Within TM, K2ZnCdSTe2 (#8) is found to have a calculated smallest direct gap of 1.811 eV.
InMnGaF6 (#149) (-1.5% (0001) biaxial strain) was studied in AM05, where its magnetic moment equals 0.6 μB/atom.
Within PBEsol+DMFT, Mg2Sc2Ni (#139) (+2% (001) biaxial strain) is found to have a largest lasting moment of a d shell in the paramagnet of 0.069 μB, a largest instantaneous moment of a d shell of 1.012 μB and a mass enhancement of the quasiparticles of 1.083.
CsLiTeBrCl5 (#1) was studied in PBEsol, where its bulk modulus equals 12 GPa.
Within BLYP, Mg2SiGe2 (#8) (remark: doubtful: it includes the strain energy of another functional's geometry) is found to have a formation energy of 0.1 eV/atom.
Experiment gives TaNO (C2/m) a volume of 13.51 Å³/atom (diffraction). γ-TaNO was studied in r2SCAN+D3(BJ), where its volume equals 13 Å³/atom.
Ru5PtAl6 (#12) was studied in optB88-vdW, where its density of states within about 0.4 eV of the Fermi level equals 0.633 states/eV per atom.
Within PET-MAD-S 1.6 (machine-learned potential), ZnTiF6 (#225) (+1.5% (001) biaxial strain) is found to have an energy relative to the unstrained cell of 4.056 meV/atom and a mean in-plane stress, positive in tension of 2.846 GPa.
GaPSSe3 (P1) was studied in PBEsol (remark: without LO-TO splitting), where its highest zone-center phonon equals 501 cm-1.
GaBP2 (#115) (+0.8% strain applied along the [100] axis) was studied in PBEsol, where its energy relative to the unstrained cell equals 0.581 meV/atom and its uniaxial stress, positive in tension equals 1.652 GPa.
Within r2SCAN, MgLu2SnO6 (#148) is found to have a lowest optical phonon at the zone centre (negative if imaginary) of 120.3 cm⁻¹, a mean electronic relative permittivity of 3.759, a long-wavelength refractive index (mean over directions) of 1.939 and a birefringence (extraordinary less ordinary index) of -0.011.
MgB2C2 (#58) was studied in r2SCAN+D3(BJ)-ATM, where its lowest optical phonon at the zone centre (negative if imaginary) equals 153.8 cm⁻¹, its mean electronic relative permittivity equals 7.711 and its long-wavelength refractive index (mean over directions) equals 2.777.